Calculated properties

monoclinic ordered Si0.5Ge2.5P4 [Pm, no. 6] (at 2 GPa) was studied in r²SCAN, where its lattice parameter a equals 9.720 Å, its lattice parameter b equals 3.717 Å, its c equals 9.778 Å, its ρ equals 3.437 g/cm³, its mean nearest-neighbour distance equals 2.280 Å and its min. Si–1NN distance equals 2.192 Å.

Within GGA-PBE, gamma-Ge3N4 is found to have a lattice parameter a of 8.312 Å, a ρ of 6.336 g/cm³ and a mean nearest-neighbour distance of 1.945 Å. In the lab, Ge3N4 (Fd-3m) shows a = 8.213 Å (γ, spinel) and a density of 6.57 g/cm³ (γ, spinel).

Within r²SCAN, tetragonal ZnGaAlSe4 [I-4, no. 82] (at 1 GPa) is found to have a lattice parameter a of 5.524 Å, a c of 10.87 Å, a ρ of 4.785 g/cm³, a mean nearest-neighbour distance of 2.405 Å, a min. Al–1NN distance of 2.395 Å and a longest center-to-vertex distance in the Al coordination polyhedron of 2.395 Å.

orthorhombic InGaAsSb [Pmm2, no. 25] (-2.4% uniaxial strain along [100]) was studied in GGA-PBE, where its lattice parameter a equals 4.256 Å, its lattice parameter b equals 4.399 Å, its c equals 6.292 Å, its ρ equals 5.375 g/cm³, its mean nearest-neighbour distance equals 2.612 Å and its min. Sb–1NN distance equals 2.677 Å.

A two-dimensional crystal of TaNbMo2Se8 (+0.75% uniaxial strain in its plane, at right angles to a shortest lattice vector) was studied in GGA-PBE, where its lattice parameter a equals 6.798 Å, its lattice parameter b equals 11.90 Å, its mean nearest-neighbour distance equals 2.568 Å, its distance between the outermost atomic planes equals 3.354 Å, its min. Se–1NN distance equals 2.560 Å and its longest center-to-vertex distance in the Se coordination polyhedron equals 2.613 Å.

orthorhombic ordered Hf0.75Zr0.25O2 [Pmm2, no. 25] was studied in GGA-PBEsol, where its lattice parameter a equals 3.572 Å, its lattice parameter b equals 7.142 Å, its c equals 5.169 Å, its ρ equals 9.504 g/cm³ and its mean nearest-neighbour distance equals 2.064 Å.

rhombohedral Ba2NdSbO6 [R-3, no. 148] (-1.2% uniaxial strain along [0001]) was studied in GGA-PBEsol, where its lattice parameter a equals 6.076 Å, its c equals 14.51 Å, its ρ equals 6.836 g/cm³, its mean nearest-neighbour distance equals 2.189 Å, its min. Ba–1NN distance equals 2.785 Å and its longest center-to-vertex distance in the Ba coordination polyhedron equals 3.299 Å.

Within GGA-PBEsol, trigonal NaSbTe2 [P3m1, no. 156] is found to have a lattice parameter a of 5.201 Å, a c of 6.517 Å, a ρ of 4.351 g/cm³, a mean nearest-neighbour distance of 2.878 Å and a smallest separation between any sodium atom and another atom of 3.003 Å. Experiment gives NaSbTe2 (cubic, Fm-3m) a density of 5.24 g/cm³ (X-ray density, metastable, quenched).

Within GGA-PBEsol, trigonal B2NP [P3m1, no. 156] (-1% uniaxial strain along [1-100]) is found to have a lattice parameter a of 2.856 Å, a c of 4.857 Å, a ρ of 3.205 g/cm³, a mean nearest-neighbour distance of 1.681 Å, a min. P–1NN distance of 1.837 Å and a longest center-to-vertex distance in the P coordination polyhedron of 1.975 Å.

Within GGA-PBEsol, MnCoS2 [R-3m] (-1% uniaxial strain along [0001]) is found to have a lattice parameter a of 3.431 Å, a c of 15.82 Å, a ρ of 5.499 g/cm³, a mean nearest-neighbour distance of 2.346 Å, a min. S–1NN distance of 2.309 Å and a longest center-to-vertex distance in the S coordination polyhedron of 2.454 Å.

Within GGA-PBE, a two-dimensional crystal of MoO3 (-1% uniaxial strain in its plane, at right angles to a shortest lattice vector) is found to have a lattice parameter a of 3.684 Å, a lattice parameter b of 3.890 Å, a mean nearest-neighbour distance of 1.767 Å, a distance between the outermost atomic planes of 6.409 Å, a min. Mo–1NN distance of 1.680 Å and a longest center-to-vertex distance in the Mo coordination polyhedron of 2.152 Å.

Within GGA-PBE, monoclinic La2SO6 [C2/c, no. 15] (+0.8% biaxial strain in the (010) plane) is found to have a lattice parameter a of 14.59 Å, a lattice parameter b of 4.282 Å, a c of 8.515 Å, a ρ of 5.306 g/cm³, a mean nearest-neighbour distance of 1.888 Å and a min. O–1NN distance of 1.486 Å. As measured, La2SO6 (C2/c) has a = 14.349, b = 4.285, c = 8.386 Å (powder, neutron and X-ray diffraction, on the paper's own axes). As measured, unstrained La2SO6 (C2/c) has a density of 5.58 g/cm³ (X-ray density).